Simulation summary

Compound; Symmetry; System; Method; Remark; Average volume per atom [Å³ per atom]; lab value
rocksalt magnesium sulfide; Fm3̄m, #225; (001) in-plane biaxial strain of -2%; PET-OMAD-S (machine-learned potential); -; 16.8; unstrained MgS (Fm-3m): volume 17.61 Å³/atom (diffraction)
Ge₂Sb₂SeSTe₃; Cm, #8; -; DFT (r2SCAN); -; 30.2; -
TaMoN₂; P4/mmm, #123; -; DFT-PBE; -; 10.4; -
CuGaW2O8; P2; -3% uniaxial strain along [100]; PET-OMat-S (machine-learned potential); -; 11.1; -
PbHfO₃ (lead hafnate); R3m, #160; (0001) in-plane biaxial strain of -1%; DFT (LDA); -; 13.7; unstrained PbHfO3 (Pbam): volume 14.10 Å³/atom (100 K, diffraction)
Hf₅ZrN₆; P6̄m2, #187; pressure: 4 GPa; AM05; -; 11.3; -
YAlO3; R32; at 2 GPa; DFT-PBEsol; -; 11.2; YAlO3 (P63/mmc) at ambient pressure: volume 12.34 Å³/atom (diffraction)
cubic antiperovskite Ba₃NAs; -; -; DFT-PBEsol; doubtful: two programs disagree under PBEsol; 30.5; -
MgGeN2; R3m; +1% biaxial strain in the (0001) plane; DFT (LDA); -; 11.9; -
S (sulfur); R3̄, #148; -; PET-OMAD-S+D3(BJ) (machine-learned potential); -; 20.0; volume 24.10 Å³/atom (diffraction)
B₄N₃P; Cm, #8; (001) in-plane biaxial strain of +0.75%; DFT-PBE; -; 7.5; -
perovskite-type ScRh₃B; -; -; DFT-PBEsol; -; 13.6; volume 13.56 Å³/atom (diffraction)